Computed values

RbTlCu2I4 (I222) by DFT (PBEsol) → hole mass (harmonic mean over directions) 5.643 m_e, highest zone-centre vibration of the computed cell 265.1 cm⁻¹
ordered Hf0.5Ti0.5Ir2Zn (P4/mmm, tetragonal) by PET-OMat-S (machine-learned potential) (remark: without LO-TO splitting) → highest zone-center phonon 290 cm-1
hexagonal-diamond germanium (P63/mmc, hexagonal), uniaxial [1-100] strain of -2% by vdW-DF3-opt2 → volume 22.9 Å³/atom [lab value: unstrained Ge (Fd-3m): volume 22.64 Å³/atom (298 K, diffraction)]
MAX-phase niobium gallium carbide by DFT-LDA → volume 13.8 Å³/atom
CdN6 (C2, monoclinic), at a pressure of 10 GPa by DD-r2SCANH → calculated band gap 3.54 eV
ordered Sc0.6Ga0.2Al0.2N (I4mm, tetragonal), at the lattice parameters of Sc3InAlN5 by HSE06 hybrid DFT → calculated band gap 1.52 eV
Ta2VN3 (Amm2, orthorhombic) by r2SCAN meta-GGA → volume 10.1 Å³/atom
MgZr2O5 (Cmcm, orthorhombic) by DD-RSH-CAM+SOC → calculated smallest direct gap 7.945 eV
MgPd3Co2 (P-3m1, trigonal) by DFT (PBEsol) → lowest optical phonon at the zone centre (negative if imaginary) 66.38 cm⁻¹
scheelite hafnium germanate, uniaxial [100] strain of -1.2% by DFT (PBEsol) → calculated band gap 4.19 eV
Mg2BeHgZn2Te6 (C2, monoclinic), +4.5% [100]/[010] shear strain by r2SCAN meta-GGA → mean distance to the nearest neighbour 2.612 Å, shortest distance from Te to its first shell of neighbours 2.459 Å, longest distance from Te to its first shell of neighbours 2.851 Å
In2Al5As4P3 (R3m, rhombohedral) by GFN1-xTB (tight binding) → volume 22.7 Å³/atom
ordered Ta1.5Nb0.5Mo (P4/mmm, tetragonal) by HISS+SOC → volume 17.0 Å³/atom
ordered BeMgS0.5Te1.5 (Pmm2, orthorhombic) by HSE06 hybrid DFT → lowest optical phonon at the zone centre (negative if imaginary) 41.36 cm⁻¹
Ni2ZnGe (P4/mmm, tetragonal) by N12 → calculated band gap 0.00 eV
Zr4InC2S (P-6m2, hexagonal) by r2SCAN+D3(BJ)-ATM → density of states within about 0.2 eV of the Fermi level 0.219 states/eV per atom